* K2CaPbCl6 (space group Fm-3m): DFT (LDA) calculated Eg (direct) 3.992 eV
* chalcopyrite AgGaTe2: AM05 calculated Eg (direct) 0.286 eV; vs lab value: band gap 1.32 eV (chalcopyrite, 298 K, direct)
* HgN3 (space group P2_1/c, No. 14), at 2 GPa: HSE06+D3 calculated Eg (direct) 3.276 eV
* Si2N2O (space group Cmc21), +2.4% shear strain between [100] and [010]: DFT-PBEsol calculated Eg (direct) 4.923 eV
* Cd4Te3Se (space group P-43m, No. 215), -0.8% biaxial strain in the (001) plane: PBEsol+D3 calculated Eg (direct) 0.462 eV
* Zr2Mo3WO16 (space group P1, No. 1), +1% biaxial strain in the (001) plane: DFT-HSE06 calculated Eg (direct) 4.479 eV
* KPH (space group P1, No. 1), -1.5% uniaxial strain along [100]: evGW0@r2SCAN calculated Eg (direct) 3.973 eV
* TiSSe (space group I2_12_12_1, No. 24), +1% uniaxial strain along [010]: DFT-HSE06 calculated Eg (direct) 2.206 eV
* Ca3Ti2O7 (space group I4/mmm, No. 139): DFT-HSE06 calculated Eg (direct) 3.852 eV; vs lab value: Ca3Ti2O7 (Cmc21): band gap 3.94 eV (single crystal, 300 K, optical absorption)
* Rb2LiNF6 (space group Fm-3m, No. 225): DD-r2SCANH calculated Eg (direct) 6.248 eV
* BaSr2Ti3O9 (space group P-3m1, No. 164), +2.4% biaxial strain in the (0001) plane: DFT (LDA) calculated Eg (direct) 1.788 eV
* Pb3Zn3Se5Te (space group P3m1, No. 156): WC calculated Eg (direct) 1.055 eV
* MgCd2Zn3Te6 (space group P3m1): HSE12s calculated Eg (direct) 1.910 eV
* Mg2TeCl2 (space group P-3m1, No. 164): HSE06+D3(BJ) calculated Eg (direct) 2.344 eV, directionally averaged hole effective mass (harmonic mean) 0.353 m₀
* ZnCdHg4S2Se4 (space group Cm, No. 8), +1.5% biaxial strain in the (100) plane: DFT-r2SCAN (remark: doubtful: the gap is so narrow that the bands may be crossed or inverted) calculated Eg (direct) 0.071 eV
* Cd3Sn2Se3TeS (space group Cm, No. 8), on the lattice of Cd3Zn2Se3TeS: DFT-HSE06 (remark: doubtful: a control may not isolate what it is meant to, or may not be quite as described) calculated Eg (direct) 1.707 eV
* BaSrO4 (space group C2/m, No. 12): DFT-HSE06 calculated Eg (direct) 4.844 eV, median of the optical transition energies 11.76 eV
* Cu2HgGeSeS2Te (space group Cm): HISS+SOC calculated Eg (direct) 1.014 eV
* In3GaAl3N7 (space group R3m, No. 160): DFT-PBEsol calculated Eg (direct) 0.499 eV
* Ba2SnGeO6 (space group P4/mmm, No. 123), on the lattice of Ba2SnPbO6: DFT-HSE06 (remark: doubtful) calculated Eg (direct) 0.619 eV
* CaScCuS3 (space group Cmcm, No. 63): DFT-HSE06 calculated Eg (direct) 2.128 eV
* Sc5SbS4Te5 (space group P3m1, No. 156): HSE06+D3(BJ) calculated Eg (direct) 0.967 eV
* SnPbTi2O6 (space group Amm2, No. 38): DFT-PBEsol calculated Eg (direct) 1.486 eV
* Cs2Tl2NiPdSe4 (space group Pmm2, No. 25): CAM-B3LYP calculated Eg (direct) 3.785 eV